DFT results

| crystal | space group | system | measured | theory | volume [Å³/atom] |
|---|---|---|---|---|---|
| hexagonal AgAsCa | P-62m | biaxial ε∥ = +1.6%, (0001) plane | unstrained AgAsCa (P-62m): volume = 21.32 Å³/atom (diffraction) | GGA-PBE | 22.3 |
| rhombohedral Bi2FeO6Sn | R3 | - | - | GGA-PBEsol | 13.2 |
| trigonal Se2Si | P3121 | biaxial ε∥ = +1%, (0001) plane | unstrained Se2Si (Ibam): volume = 28.25 Å³/atom (diffraction) | GGA-PBEsol | 25.1 |
| tetragonal ErGaNd4Ni2 | I4/mcm | - | - | GGA-PBE | 25.1 |
| cubic CsI6PtRb | F-43m | - | - | GGA-PBE | 44.1 |
| monoclinic GaLuO3 | C2/m | - | - | SevenNet-0+D3(BJ) (machine-learned potential) | 12.9 |
| α-quartz O2Si | P3221 | - | volume = 12.56 Å³/atom (diffraction) | PBE+D4 | 12.3 |
| hexagonal Pb2W | P6222 | biaxial ε∥ = +1%, (0001) plane | - | PET-MAD-S 1.6 (machine-learned potential) | 22.4 |